HSE gives a neutral W-on-Mo antisite defect (W_Mo) (site 1 of 2) in a sheet of W3Mo2S10 (30-atom cell, from the pure elements) a ΔE_f of 0.2 eV. HSE predicts that Cd on the Ta site (Cd_Ta) in B-Ta2O5 (#15) (1 in 8) has a substitution energy of 12.8 eV. DD-r2SCANH predicts that Rb2SrCdAs2 (P-4m2) has a calculated largest energy gap near the Fermi level of 1.447 eV and a calculated E_LUMO − E_HOMO of 1.447 eV. r²SCAN gives a neutral H interstitial in CaTl2Br4 (P-1) (35-atom cell) (remark: doubtful: the moment doesn't fit the electron count, so bands are partly filled on this k-mesh) a total spin moment m_s of the cell of 0.766 μB and a maximum local spin moment of 0.084 μB. r2SCAN+D3(BJ)-ATM gives a neutral Zn-on-In antisite (site 1 of 3) in MgLa2Zn3In4 (P-4m2) (30-atom cell, from the pure elements) a ΔE_f of 0.3 eV. r²SCAN predicts that Sc7Rh2Se2 (#44) has an average volume per atom of 20 Å³ per atom. HSE predicts that the (100) surface of Ag8In3 (C2/m) (4.5 Å film) has a workfunction of 4.0 eV. GGA-PBEsol gives a neutral Zn-on-Mg antisite defect (Zn_Mg) (site 2 of 2) in Mg2HgZn3Te6 (#156) (36-atom cell, from the pure elements) a ΔE_f of 0.8 eV. r²SCAN gives Co6Ni3Cu(010) (#38) (12.3 Å film) a nearest-neighbor distance averaged over all atoms of 2.417 angstrom, a film thickness (nucleus to nucleus) of 11.02 angstrom and a shortest interatomic distance of 2.363 angstrom. HSE gives KBrF6(11-20) (#166) (3.8 Å film) an electron affinity χ of 3.6 eV. HSE gives LaScGeO5 (#15) an a-axis lattice constant of 6.891 angstrom, a b-axis lattice constant of 9.279 angstrom, a lattice constant c of 7.297 angstrom and a ∠(a, c) of the conventional cell of 111.9 degrees. DD-PBE0 predicts that P on the Te site (P_Te) (site 1 of 3) in MgCd5Te6 (#115) (1 in 12) has a calculated E_LUMO − E_HOMO of 0.000 eV. r²SCAN predicts that MnZn2N3(100) (#36) (14.1 Å film) (remark: not the ground state) has a maximum local spin moment of 1.767 μB. r²SCAN predicts that Ti3Bi (#5) has an a-axis lattice constant of 11.95 angstrom, a b-axis lattice constant of 10.55 angstrom and a lattice constant c of 5.612 angstrom. HSE gives a neutral K vacancy (site 1 of 2) in K2TiWN4 (I-4) (40-atom cell, from the pure elements) (remark: doubtful: it includes the strain energy of another functional's geometry) a ΔE_f of 3.1 eV. r²SCAN predicts that DyAgSb2 (#129) has an average volume per atom of 25 Å³ per atom. Measurements on it find a volume of 23.78 Å³/atom (diffraction).